Computed values

rSCAN predicts that PbGe<sub>15</sub> (#156) has an average DOS within approximately ±0.4 eV of the Fermi level of 0.077 states/eV per atom. PBEsol predicts that pyrophanite (MnTiO<sub>3</sub>) (#148) (uniaxial [0001] strain of -1%) has a V/N of 11 Å³ per atom. In the lab, unstrained MnTiO3 (R-3) shows a volume of 10.89 Å³/atom (diffraction). PBEsol gives AgNO<sub>3</sub> (#161) (uniaxial [0001] strain of +2%) a mean transverse normal strain of -0.633 %. LDA predicts that TiO<sub>2</sub> (#225) (in the HfO<sub>2</sub> lattice) has a CBM effective mass of 0.81 mₑ. When unstrained TiO2 (anatase, I41/amd) is measured, the electron mass is 1 m_e (single crystal). PBEsol gives BaGe (#63) (uniaxial [001] strain of -2%) a computed energy gap of 0.0 eV. PBEsol gives CaPbPt<sub>6</sub>O<sub>8</sub> (#200) a formation enthalpy of -0.9 eV atom⁻¹. PBE predicts that In<sub>3</sub>GaAs<sub>4</sub> (#38) (at 2 gigapascals) has a V/N of 27 Å³ per atom. WC gives a sheet of SrBiS2F a CBM effective mass of 0.10 mₑ.